[GFN1-xTB (tight binding)] δ′-Ti2N, +2% biaxial strain in the (001) plane: volume = 12.4 Å³/atom; vs experiment: unstrained Ti2N (I41/amd): volume = 12.58 Å³/atom (diffraction)
[MACE-MPA-0 (machine-learned potential)] Sr2AlNbO6 (space group P4/mmm, no. 123): volume = 12.5 Å³/atom
[rVV10] GeCdS2 (space group P4/mmm, no. 123): volume = 21.0 Å³/atom
[SevenNet-0 (machine-learned potential)] CdZnGa4O8 (space group C2/m, no. 12), -1% biaxial strain in the (001) plane: volume = 11.2 Å³/atom